Formula; Symmetry; System; Theory; Remark; Result; measured
the aqueous equilibrium [In(H2O)6]³⁺ + C4H2O4²⁻ ⇌ [In(C4H3O4)(OH)(H2O)4]⁺ + H2O; -; ligand, in any protonation state: maleate; r2SCAN-D4/SMD//B3LYP-D4 with 12 explicit outer waters; "the same calculation in ωB97M-V/SMD missed its lab check; the method's mean absolute error on like measurements is 1.9 log units"; log10 K_assoc at T = 25 °C 6.0; -
Cu; Fm-3m; (100) facet, 16.1 Å slab model cut between planes separated by 1.79 Å, atomic positions optimized in a (1×1) cell; DFT-r2SCAN; -; E_vac − E_F 4.5 eV; work function = 4.65 eV (fcc, (100) face, UPS)
an O vacancy with added H and F near the interface of amorphous Al2O3 on bixbyite In2O3(001); -; 0.0 Å into the bixbyite In2O3 from interface 1; DFT-r2SCAN; "one site in one model; shallow levels aren't counted"; stable defect charge q over the entire band gap of bixbyite-type In2O3 2 e; -
Dy-doped m-HfO2 (P21/c), 18.8 cat% Dy, with 4.69% compensating O vacancies; -; fully relaxed, single Hf26Dy6O61 SQS; DFT-PBEsol; "not checked against measurements; the polar phase is strongly distorted"; E − E_Pca2_1 -14.9 meV per formula unit; -